LDA gives SnCdO2 [P4/nmm, no. 129] a CBM effective mass of 0.45 mₑ.
HSE predicts that a 2D sheet of Sn2TiSe6 (uniaxial ε = -1.5% along the shortest lattice translation) (remark: doubtful: the result may owe much to the strain of another method's geometry) has a computed lowest direct bandgap of 1.033 eV.
GGA-PBE gives CdZnSSe [P3m1] (+1% biaxial strain in the (0001) plane) a mean atomic volume of 25.2 A^3/atom.
GGA-PBE predicts that NbTaCSi [R3m, no. 160] has a ΔH_f of -0.43 eV per atom.
PBE+D3(BJ) gives Sn3NbS2Se6 [P3m1, no. 156] a computed band-gap energy of 0.00 eV.
GGA-PBEsol predicts that CsCl-type RuZr has a DOS within ~0.2 eV of E_F of 0.298 states/eV per atom, an avg. Fermi velocity v_F of 6.329 10⁵ m/s, a Drude plasma energy ħω_p averaged over directions of 4.952 eV and a direction-averaged resistivity scaling figure of merit (ρ_0λ) of 15.77 10⁻¹⁶ Ω m².
GGA-PBEsol gives Al2Nb3W3C4 [P3m1, no. 156] a ΔH_f of -0.30 eV per atom.
GGA-PBEsol gives TiSrO3 [P4mm, no. 99] a mass per unit volume of 5.147 g/cm³, a mean distance to the closest neighbouring atom of 2.082 Å, a lattice parameter a of 3.894 Å, a lattice parameter c of 3.904 Å and a closest interatomic contact involving titanium of 1.896 Å. Measurements on TiSrO3 (Pm-3m) find a density of 5.123 g/cm³ (298 K).
GFN1-xTB (tight binding) gives wurtzite Si0.5Ge0.5 a G_H of 37.86 GPa, a Young's modulus (Voigt–Reuss–Hill average) of 97.34 GPa and a total energy with respect to the R-3m structure of 16.48 meV atom⁻¹.
r²SCAN predicts that Zn7S6Se [Imm2, no. 44] (-1.5% biaxial (001) strain at constant perpendicular cell length) has a CBM effective mass of 0.19 mₑ.
GGA-PBEsol gives Ta3Se8 [R-3] a ΔH_f of -0.38 eV per atom.
GGA-PBEsol predicts that CSi3 [P-4m2, no. 115] has a mean atomic volume of 14.6 A^3/atom.
PBE+D3(BJ) predicts that VSeTe [P-3m1] (P-3m1 order with 10% unlike pairs) has a computed band-gap energy of 0.00 eV.
GGA-PBEsol predicts that hexagonal Li3P [P63/mmc] has a lowest zone-center optical phonon frequency (negative if imaginary) of 128.0 cm⁻¹.
GGA-PBEsol predicts that ordered AlP0.25As0.75 [Cm, no. 8] (-2.25% biaxial (001) strain at constant perpendicular cell length) has a lowest zone-center optical phonon frequency (negative if imaginary) of 61.94 cm⁻¹, an average ε_∞ of 9.132 and an isotropically averaged refractive index n(λ → ∞) of 3.022.
GGA-PBE gives CoNiAs2 [P-3m1] (-0.8% uniaxial strain along [11-20]) (remark: without LO-TO splitting) an ω_max(Γ) of 284 cm⁻¹.
GGA-PBEsol gives NbAlO4 [P21/c, no. 14] a mean atomic volume of 9.4 A^3/atom.
MACE-MPA-0 (machine-learned potential) predicts that SnSiO4 [P2] (+0.8% biaxial strain in the (100) plane) has a mean atomic volume of 15.0 A^3/atom.
LDA predicts that MgO (+3% uniaxial deformation along [111], cell otherwise fixed) has a computed band-gap energy of 4.33 eV. Experiment gives unstrained MgO (Fm-3m) a band gap of 7.7 eV (direct, optical).
GGA-PBEsol gives ordered CuIn0.5Ga0.5Te2 [I-4, no. 82] a mean atomic volume of 28.2 A^3/atom.
PBE+D3(BJ) gives ZrCl4 [P2/c, no. 13] ((010)-plane biaxial strain: -0.75%) a mean atomic volume of 27.3 A^3/atom. When unstrained ZrCl4 (P2/c) is measured, the volume is 27.82 Å³/atom (diffraction).
HSE06@PBE gives wurtzite GaP a computed band-gap energy of 2.16 eV. As measured, GaP (P63mc) has a band gap of 2.19 eV (nanostructure, film, 10 K, photoluminescence excitation).
PBE+U gives SrV2Ta2O9 [Cmc21] a net spin moment of 0.29 μB/atom.
GGA-PBE predicts that ScGe2SbTe5 [P3m1] (+1% biaxial strain in the (0001) plane, other dimensions held) has a computed lowest direct bandgap of 0.453 eV.
GGA-PBEsol predicts that hexagonal LiO ((0001)-plane biaxial strain: +1.5%) has a computed band-gap energy of 2.16 eV. Experimentally, unstrained LiO (P63/mmc) has an optical gap of 3.0 eV (powder, 295 K, UV/Vis diffuse reflectance).
HSE gives α-quartz SiO2 [P3221, no. 154] ((0001)-plane biaxial strain: -1%) a computed band-gap energy of 7.75 eV. When unstrained SiO2 (quartz, P3121) is measured, the band gap is 9.0 eV (approximate).
GGA-PBEsol predicts that PtTi3Si4 [Pm, no. 6] ((001)-plane biaxial strain: -0.8%) has a largest Si–ligand distance in the first coordination shell of 2.808 Å and a strain perpendicular to the (001) plane of 1.172 %.
GGA-PBE predicts that Sn4CdSSe4 [Imm2, no. 44] has a mass per unit volume of 5.584 g/cm³, a mean distance to the closest neighbouring atom of 2.766 Å, a lattice parameter a of 4.264 Å, a b-axis length of 29.55 Å, a lattice parameter c of 4.415 Å and an avg. NN distance at the Sn site (4 neighbors) of 2.952 Å.
PBEsol+D3(BJ) predicts that cubic SnSrO3 has a mean atomic volume of 13.1 A^3/atom. Experimentally, SnSrO3 (Pnma) has a volume of 13.13 Å³/atom (diffraction).
PBE+D3(BJ) predicts that ReSSe [P-3m1, no. 164] has a bulk modulus B_0 of 55 GPa.
PET-OMat-S (machine-learned potential) gives NiFe [Pmmn] (-2% biaxial strain in the (001) plane) an E(ε) − E(0) of 8.836 meV atom⁻¹ and a half-trace of the in-plane stress tensor (compression negative) of -6.395 GPa.
PET-OMAD-S (machine-learned potential) gives simple cubic Ge a polycrystalline P-wave velocity of 4.074 km s⁻¹, a S-wave velocity of the polycrystalline material of 2.030 km s⁻¹ and a Debye temperature Θ_D from the average sound velocity of 254.7 K. As measured, Ge (Fd-3m) has a longitudinal speed of sound of 5.18 km/s (293 K) and a Debye temperature of 374 K (pure). As measured, Ge (cubic, Fd-3m) has a transverse speed of sound of 3.207 km/s (0 K).